Simulation summary

DFT-PBEsol run on In2AgSn2 (P-3m1) finished: B_0 = 52 GPa
PET-OMat-S (machine-learned potential) run on rhombohedral BaCuIrNi (R3m) finished: B_0 = 75 GPa
DFT (r2SCAN) run on tetragonal GaMnNi (I4mm) (remark: doubtful) finished: B_0 = 123 GPa [experiment: GaMnNi (hexagonal, low-pressure, P63/mmc): bulk modulus = 93.7 GPa (300 K, synchrotron powder XRD in diamond anvil cell)]
SevenNet-l3i5+D3(BJ) (machine-learned potential) run on trigonal GeMgO6Te (P312) finished: B_0 = 122 GPa
DFT-PBEsol run on orthorhombic Hg3SeTe5Zn3 (Pmm2) finished: B_0 = 47 GPa
PET-OMat-S (machine-learned potential) run on tetragonal Pt8W (I4/mmm) finished: B_0 = 253 GPa
rVV10 run on triclinic C2FeN2S2 (P-1) finished: B_0 = 24 GPa
DFT-PBEsol run on rhombohedral ordered In0.6Ga0.4As0.4P0.6 (R3m) finished: B_0 = 66 GPa
DFT-PBEsol run on cubic AgCuMgSc (F-43m) finished: B_0 = 86 GPa
HISS run on trigonal CdSeSn (P3m1) finished: B_0 = 44 GPa
DFT-PBEsol run on rhombohedral potassium thioantimonite (K3SbS3) (R3m) finished: B_0 = 15 GPa
N12 run on monoclinic ordered BeSiP1.5Sb0.5 (C2) finished: B_0 = 96 GPa
DFT-PBEsol run on rhombohedral LiScTe2 (R-3m) finished: B_0 = 39 GPa
DFT-PBEsol run on orthorhombic ordered LaCu2Zn0.5Hg1.5 (C222) finished: B_0 = 86 GPa
rVV10 run on monoclinic ordered SnS0.5Te0.25Se0.25 (Pm) finished: B_0 = 27 GPa
MACE-MPA-0 (machine-learned potential) run on rhombohedral AgNiSrZn (R3m) finished: B_0 = 45 GPa
PET-OMAD-S (machine-learned potential) run on hexagonal BeNaP (P-6m2) finished: B_0 = 51 GPa
PET-OMat-S (machine-learned potential) run on monoclinic PdPtSn (C2/m) finished: B_0 = 133 GPa
DFT-PBEsol run on monoclinic CSi4 (C2/m) finished: B_0 = 119 GPa
HSE06+D3(BJ) run on monoclinic F8MgNb2O2 (C2/m) finished: B_0 = 24 GPa
SevenNet-0 (machine-learned potential) run on hexagonal CMoZr2 (P-6m2) finished: B_0 = 125 GPa
MACE-MPA-0 (machine-learned potential) run on tetragonal ordered Zr2Si0.25Ge0.75 (P422) finished: B_0 = 116 GPa
hybrid DFT (HSE06) run on rhombohedral Mo2VZr2 (R-3m) finished: B_0 = 144 GPa
PET-MAD-S 1.6 (machine-learned potential) run on Pb4SeS2Te (C2/m) finished: B_0 = 49 GPa